Simulation summary

compound, symmetry, system, functional, average volume per atom [A^3/atom], observed
cubic perovskite CaZrO₃, -, at 4.5 GPa, r²SCAN, 13.6, CaZrO3 (Pm-3m) at ambient pressure: volume 12.99 Å³/atom (diffraction)
Ga₆PAs₅, Cm, under biaxial strain of -2.25% in the (001) plane, MACE-MPA-0+D3(BJ) (machine-learned potential), 21.7, -
V2W2CN3, Pmm2, -, optB88-vdW, 9.7, -
NbZrCN, P4/mmm, -, MACE-MPA-0 (machine-learned potential), 11.8, -
CaIn₂, P6₃/mmc, -, rSCAN, 27.1, -
Cd3STe2, Cm, at 0.5 GPa, r²SCAN, 31.4, -
Ta2TiC3, P-3m1, -2.4% uniaxial strain along [0001], PBE, 10.8, -
Ge₉Si, R3m, under biaxial strain of -1.5% in the (10-10) plane, Tersoff (force field), 21.8, -
Hf₃SiO₈, Immm, under biaxial strain of -0.75% in the (100) plane, PBEsol, 11.1, -
In₂GaAlN₄, Cm, under biaxial strain of +0.8% in the (001) plane, PET-OMat-S (machine-learned potential), 13.6, -
WHf₂ZrS₅Se₃, Pm, -, PBE+D3(BJ), 21.3, -
NaLiAl₂S₄, C222₁, -, PBEsol, 21.7, -
α-Ga₂O₃, R-3c, -2% strain applied along the [0001] axis, PBEsol, 9.6, "unstrained Ga2O3 (C2/m): volume 10.44 Å³/atom (273 K, diffraction)"
Al, Fm-3m, -, PBE, 16.5, volume 16.60 Å³/atom (diffraction)
Pb₂Bi₂Se₅, P-3m1, under biaxial strain of +2% in the (0001) plane, r2SCAN+rVV10, 29.4, -
Ta4WMo3N8, C2/m, -, r²SCAN, 10.4, -
InAl3O6, C2/m, -, LDA, 10.5, -
LiRuSn₄, I4/mcm, -, r²SCAN, 20.7, volume 20.43 Å³/atom (diffraction)
KSc2CuO4, C2/m, at 8 GPa, PBEsol, 12.2, -
Ru₂PtNiSi₄, Pm, -, SevenNet-0 (machine-learned potential), 13.8, -
HgZn₇Se₄S₄, Pm, under biaxial strain of +1% in the (001) plane, Stillinger-Weber (force field), 22.3, -
Hf₃SnO₈, Cmmm, -, MACE-MPA-0 (machine-learned potential), 11.0, -
rock salt HfN, -, -, LDA, 11.1, volume 11.53 Å³/atom (diffraction)
BaPbHf₂O₆, I4mm, -, r²SCAN, 14.5, -